PBEsol predicts that Ge2Li3Rh6Si in Immm has a volume per atom of 12.2 Å³ per atom. optB86b-vdW gives CuIr in P4/nmm a volume per atom of 13.2 Å³ per atom. HSE06+D3(BJ) gives HfPt2Se8Sn in P2/m (-2.4% uniaxial strain along [100]) a volume per atom of 21.9 Å³ per atom. r2SCAN+D3(BJ)-ATM gives calcio-olivine (Ca2O4Si) a volume per atom of 13.6 Å³ per atom. In the lab, it shows a volume of 13.81 Å³/atom (diffraction). N12 predicts that N2ScY in Pmmn has a volume per atom of 12.6 Å³ per atom. PET-OMAD-S (machine-learned potential) gives BaSrGeSe4 in Pm a volume per atom of 29.0 Å³ per atom. PBEsol gives Fe5Mn3 in R32 a volume per atom of 10.4 Å³ per atom. PBEsol gives MgO2Zn in Pmmn (+3% biaxial strain in the (100) plane) a volume per atom of 9.9 Å³ per atom. PET-MAD-S 1.6 (machine-learned potential) gives Cu2GaInSe4 in I-4 a volume per atom of 25.0 Å³ per atom. PBEsol predicts that Cd5Se4Te in R3m has a volume per atom of 29.3 Å³ per atom. r²SCAN gives ZnAg3Zr4Bi4 in I4mm a volume per atom of 23.8 Å³ per atom. r²SCAN predicts that layered LiNbO2 (-1% biaxial strain in the (10-10) plane) has a volume per atom of 9.4 Å³ per atom. In experiments on unstrained LiNbO2 (P63/mmc), the volume is 9.66 Å³/atom (diffraction).